Compound  Symmetry  System  Functional  Remark  Result  experiment
Be  P63/mmc, no. 194  +1.6% biaxial strain parallel to (0001)  AM05  doubtful  energy relative to the unstrained cell 4.500 meV/atom  -
Zn2SeTe  P3m1  +4.5% shear strain between [11-20] and [1-100]  PBE  without LO-TO splitting  top optical phonon 198 cm-1  -
AlBP2  P-6m2, no. 187  -  LDA  -  density of states within about 0.4 eV of the Fermi level 0.339 states/eV per atom  -
Ni2CuAl2  I4/mmm, no. 139  -  r2SCAN  -  density of states within about 0.2 eV of the Fermi level 0.398 states/eV per atom  -
PdTe2  P-3m1, no. 164  external pressure of 1.5 GPa  PET-MAD-S 1.6 (machine-learned potential)  -  volume 24.5 Å³/atom  PdTe2 (P-3m1) at ambient pressure: volume 23.90 Å³/atom (113 K, diffraction)
NbP  I41md, no. 109  ε = +1.6% along [110], all other strain components zero  r2SCAN  -  energy relative to the unstrained cell 5.101 meV/atom; uniaxial stress, positive in tension 6.559 GPa  -
TiGeO4  P63mc, no. 186  using the TiSnO4 cell parameters  SCAN  -  computed smallest direct gap 3.590 eV  -
Mg2SnPBr3  P4/mmm, no. 123  using the Mg2SnPCl3 cell parameters  LDA  -  mean distance to the nearest neighbour 2.667 Å; mean distance from the Br site to its 4 nearest neighbours 2.674 Å  -
PtCo2Al6  P4/mmm  at 4 GPa  PBE  -  lattice constant a 4.147 Å; lattice constant c 8.078 Å; density 5.676 g/cm³; mean distance to the nearest neighbour 2.451 Å; shortest distance from Al to its first shell of neighbours 2.439 Å; longest distance from Al to its first shell of neighbours 2.932 Å  -
MgZn3O4  P3m1, no. 156  +1% biaxial strain parallel to (0001)  PET-OMat-S+D3(BJ) (machine-learned potential)  -  volume 12.2 Å³/atom  -
NbVO4  I41md, no. 109  -  SevenNet-0 (machine-learned potential)  without LO-TO splitting  top optical phonon 721 cm-1  -
ScNbO4  P-4m2, no. 115  -  SevenNet-l3i5 (machine-learned potential)  without LO-TO splitting  top optical phonon 628 cm-1  -
Al4PAs3  R3m, no. 160  +3% biaxial strain parallel to (0001)  LDA  -  volume 22.7 Å³/atom  -
ScInN2  R-3m, no. 166  -0.75% biaxial strain parallel to (0001)  AM05  -  volume 11.9 Å³/atom  -
Hf2ZrS6  P-3m1, no. 164  -0.75% biaxial strain parallel to (0001)  PBE+D3(BJ)  -  strain normal to the (0001) plane 0.280 %  -
Ba2NCl  R-3m, no. 166  using the Pb2NCl cell parameters  LDA  -  computed band gap 0.24 eV  -